{"formula": "tetragonal calcium thioaluminate", "sg": "I422", "xc": "PBEsol", "V/N [Å³/atom]": 21}
{"formula": "tetragonal MgZnSn₂As₄", "sg": "I4̄", "xc": "HSE06", "V/N [Å³/atom]": 27}
{"formula": "hexagonal scandium antimonide", "sg": "P6₃/mmc", "case": "2 GPa", "xc": "r2SCAN", "V/N [Å³/atom]": 25, "experiment": "ScSb (Fm-3m) at ambient pressure: volume 25.05 Å³/atom (diffraction)"}
{"formula": "trigonal Pt₇Ni₂", "sg": "P3̄1m", "case": "+2.4% biaxial strain parallel to (112̄0)", "xc": "MEAM (force field)", "V/N [Å³/atom]": 15}
{"formula": "CaSnSe2", "sg": "R-3m", "xc": "LDA", "V/N [Å³/atom]": 26}
{"formula": "triclinic MgSc₂SeSTe₂", "sg": "P1", "xc": "PBEsol", "V/N [Å³/atom]": 31}
{"formula": "tetragonal RbGaO₂", "sg": "I4̄2d", "xc": "r2SCAN", "V/N [Å³/atom]": 16}
{"formula": "orthorhombic Rb₂NaKH₄", "sg": "Cmmm", "xc": "r2SCAN", "V/N [Å³/atom]": 23}
{"formula": "orthorhombic Zr₂Ta₂CoIrSi₄", "sg": "C222", "xc": "HSE06", "remark": "doubtful", "V/N [Å³/atom]": 16}
{"formula": "tetragonal tungsten phosphide", "sg": "I4₁md", "xc": "BEEF-vdW", "V/N [Å³/atom]": 15, "experiment": "WP (Pnma): volume 14.39 Å³/atom (diffraction)"}
{"formula": "monoclinic Cu₂Sc₂SeSTe₂", "sg": "C2", "xc": "HSE06", "V/N [Å³/atom]": 22}
{"formula": "MgHfO3", "sg": "R-3", "xc": "AM05", "V/N [Å³/atom]": 11}
{"formula": "trigonal Ba₅Ta₄O₁₅", "sg": "P3̄m1", "case": "-1.6% axial strain in the [11̄00] direction", "xc": "HSE06", "V/N [Å³/atom]": 14, "experiment": "unstrained Ba5Ta4O15 (P-3m1): volume 14.23 Å³/atom (diffraction)"}
{"formula": "tetragonal Sr₂ZnSe₂F₂", "sg": "P4̄m2", "xc": "mBEEF", "V/N [Å³/atom]": 21}
{"formula": "fluorite-type PtAl2", "sg": "Fm-3m", "xc": "vdW-DF-C09", "V/N [Å³/atom]": 17, "experiment": "volume 17.20 Å³/atom (diffraction)"}
{"formula": "tetragonal AgZn₂InO₄", "sg": "I4̄2m", "xc": "HSE06", "V/N [Å³/atom]": 14}